Calculated properties

r2SCANh run on Hf1 Mg4 O16 Ti5 [#8] finished: calculated band gap Eg = 4.08 eV
r2SCANh run on C7 Ge1 Mg16 [#225] finished: calculated band gap Eg = 0.66 eV
HSE06 run on F4 Sm1 Tl1 [#62] (remark: 4f levels left out) finished: calculated band gap Eg = 4.42 eV
HSE06 run on Br3 Cs1 In2 [#26] finished: calculated band gap Eg = 1.94 eV
HSE06 with spin-orbit coupling run on CdIn2S4 [Fd-3m] finished: calculated band gap Eg = 2.29 eV; vs lab value: band gap = 2.3 eV (thiospinel, powder, UV-vis/NIR diffuse reflectance)
G0W0 with spin-orbit coupling run on Hg1 Mg2 Se4 Zn1 [#121] finished: calculated band gap Eg = 2.44 eV
HSEsol run on Ba1 Cs7 Ge4 Hg4 Te16 [#5] finished: calculated band gap Eg = 0.00 eV
HSE06 run on (SF6)(SeF6)11 [P-3] finished: calculated band gap Eg = 6.32 eV
r²SCAN run on Ta6Nb3Te2S3 [P21/m] finished: calculated band gap Eg = 0.00 eV
HSE06 run on Cu1 Pt1 S2 [#12] finished: calculated band gap Eg = 0.48 eV
r2SCAN+rVV10 run on As1 La5 S4 [#12] finished: calculated band gap Eg = 0.00 eV
DD-r2SCANH with spin-orbit coupling run on Li2 O4 Si1 Sr1 [#152] finished: calculated band gap Eg = 8.43 eV